Calculated properties

Task: estimate the r²SCAN result for BaPbAl4O8 (space group P21).
Answer: atomic volume 14.5 Å^3/atom

Q: What does rev-vdW-DF2 give for TaS₂ (space group No. 11)?
A: The atomic volume is 19.3 Å^3/atom.
Experimentally, TaS2 (Fmm2) has a volume of 35.06 Å³/atom (diffraction).

Q: What does r²SCAN give for Sc₂Si₄O₁₁ (space group No. 20)?
A: The atomic volume is 11.4 Å^3/atom.

Q: What does r²SCAN give for Si3P4 (space group P21/m)?
A: The atomic volume is 30.0 Å^3/atom.